r2SCAN+rVV10 gives 1T-SnSe2 [P-3m1] a theoretical smallest direct gap of 1.462 eV. When it is measured, the smallest direct gap is 1.62 eV (optical measurement).

DFT-PBEsol gives Al3In3NSb5 [Pm] a density of states within about 0.4 eV of the Fermi level of 0.203 states/eV per atom.

DFT-PBEsol predicts that NiRu5Ti4 [P4/mmm] (-0.5% biaxial strain in the (110) plane) has a strain normal to the (110) plane of 0.410 %.

DFT-PBE gives TaScSr2O6 [Amm2] a mean electron mass of 0.47 electron masses.

MACE-MPA-0+D3(BJ) (machine-learned potential) predicts that Ga2NP [R3m] has an energy of formation of -0.3 eV per atom.

DFT-PBE predicts that Zn3Pb3S2Se4 [P4mm] (remark: doubtful) has a density of states within about 0.4 eV of the Fermi level of 0.128 states/eV per atom.

DFT-PBEsol gives VTi2HfO8 [Cm] a largest spin moment on one atom of 0.684 μB.

DFT-PBEsol predicts that WHfO5 [I4mm] (remark: doubtful) has a hole mass (harmonic mean over directions) of 1.562 m_e.

DFT-PBE predicts that Ni3PdGe4 [Pm] (at 1.5 GPa) has a volume of 14 Å³ per atom.

GW (G0W0@PBE) gives ordered Al0.5In0.5N [P4/mmm] a theoretical smallest direct gap of 3.420 eV. In the lab, Al0.5In0.5N (alloy, wurtzite, P63mc) shows an optical gap of 2.56 eV (film, sputtered on sapphire, degenerate n-type 10^20-10^21 cm-3, Burstein-Moss shifted).

DFT-PBEsol predicts that TiSnSr2O6 [I4/m] has a volume of 13 Å³ per atom.

PBE0 predicts that Sc2GeSiO7 [C2/m] (C2/m order with 0% unlike pairs) (remark: doubtful: it includes the strain energy of another functional's geometry) has an energy relative to the Cm order of 3.059 meV/atom.

HSE06@PBE predicts that ordered MoS1.5Te0.5 [P3m1] (-4.5% biaxial strain in the (0001) plane) has a theoretical smallest direct gap of 1.504 eV.

PBE0@PBE gives GeSi2N4 [Pm] (+2.4% biaxial strain in the (100) plane) a theoretical band gap of 5.3 eV.

RPBE gives NbTa [Cmmm] (remark: doubtful: it includes the strain energy of another functional's geometry) an energy of formation of 0.0 eV per atom.

PET-MAD-S 1.6 (machine-learned potential) predicts that Sn2CGe [P3m1] has a volume of 22 Å³ per atom.

EAM (force field) gives FePd3 [C2/m] a shear modulus (Hill average) of 55.65 GPa, a Young's modulus (Hill average) of 152.5 GPa, a Poisson's ratio (Hill average) of 0.370, a longitudinal speed of sound in a polycrystal of 4.919 km/s, a transverse speed of sound in a polycrystal of 2.236 km/s and an elastic Debye temperature of 311.5 K.

DFT-PBE gives PbSb2O6-type strontium metaantimonate [P-31m] (-3.6% biaxial strain in the (0001) plane) (remark: without LO-TO splitting) a top optical phonon of 662 cm⁻¹.

DFT-PBEsol predicts that AgMnAl2 [P4/mmm] has a theoretical band gap of 0.0 eV.

DFT-PBEsol gives CaCr2PAs [I4mm] a density of states within about 0.2 eV of the Fermi level of 0.909 states/eV per atom, a spin polarisation near the Fermi level of 29.59 % and a largest spin moment on one atom of 1.258 μB.

DFT-PBEsol predicts that high-pressure delta-vanadia has a volume of 10 Å³ per atom. Measurements on V2O5 (Pmmn) find a volume of 12.80 Å³/atom (292 K, diffraction).

DFT-r2SCAN predicts that rhombohedral perovskite lanthanum gallium oxide (-0.75% biaxial strain in the (0001) plane) has a theoretical smallest direct gap of 4.815 eV. Experimentally, unstrained LaGaO3 (Pnma) has a band gap of 4.4 eV.

MACE-MPA-0 (machine-learned potential) predicts that TiGeO4 [Cmmm] (on the lattice of SnGeO4) (remark: without LO-TO splitting) has a top optical phonon of 688 cm⁻¹.

DFT-PBEsol predicts that ZrBa2GeO6 [Fm-3m] has a theoretical smallest direct gap of 3.948 eV.

DFT-PBE gives ordered W0.5Mo0.5O3 [Fm-3m] a lowest optical phonon at the zone centre (negative if imaginary) of -575.4 cm⁻¹.

optB88-vdW gives NiMn [Amm2] (+2% uniaxial strain along [010]) a net moment of 0.0 μB per atom.

DFT-PBE gives L12 SnPd3 a longitudinal speed of sound in a polycrystal of 4.495 km/s, a transverse speed of sound in a polycrystal of 2.229 km/s and an elastic Debye temperature of 292.6 K.

DFT-PBEsol predicts that CoAl (cobalt monoaluminide) [P63/mmc] (spins ferromagnetic) has a density of states within about 0.4 eV of the Fermi level of 0.896 states/eV per atom, a spin polarisation near the Fermi level of -26.62 % and a largest spin moment on one atom of 0.577 μB.

DFT-r2SCAN predicts that ReMo2S5Se [P3m1] has a net moment of 0.1 μB per atom.

DFT-HSE06 gives an ultrathin sheet of ordered Sn0.5Ge0.5Se (+1% uniaxial strain along a shortest lattice vector) (remark: doubtful: the k-points may have missed a band edge, or a crossing of bands) a theoretical smallest direct gap of 1.673 eV.

DFT-PBE gives Rb2Se3 [Cc] (on the lattice of K2Se3) a theoretical band gap of 0.7 eV.

DFT-PBEsol gives phenacite-type trigermanium tetranitride (+1.5% biaxial strain in the (0001) plane) a lattice constant a of 8.178 Å, a lattice constant c of 3.065 Å, a density of 5.125 g/cm³, a mean distance to the nearest neighbour of 1.848 Å, a shortest distance from N to its first shell of neighbours of 1.847 Å and a longest distance from N to its first shell of neighbours of 1.869 Å. Measurements on unstrained Ge3N4 (phase not stated) find a density of 5.24 g/cm³ (298 K). Measurements on unstrained Ge3N4 (β, P63/m) find a = 8.038, c = 3.074 Å.